Calculated properties

In experiments on ScVO4 (I41/amd), the optical gap is 3.49 eV (77 K, lowest band of the luminescence excitation spectrum). According to r²SCAN, ScVO4 (space group P2) (no spin) has a calculated band-gap energy of 1.53 eV.
At the r²SCAN level, orthorhombic YMgRhIn3 (211) (space group Pmma, no. 51) (remark: on (211), C next to Rh, H to Rh and Y) shows a r²SCAN co-adsorption energy of adjacent CH4 fragments of 0.18 eV.
At the r²SCAN+U level, TmMn2O5 (space group Pbam) shows a rigidity modulus of 94 GPa and a Young's modulus of 241 GPa.
At the r²SCAN level, cubic Ca3SbN (space group Pm-3m, no. 221) shows an E_form of the lowest-energy stoichiometric antisite pair of 8.40 eV.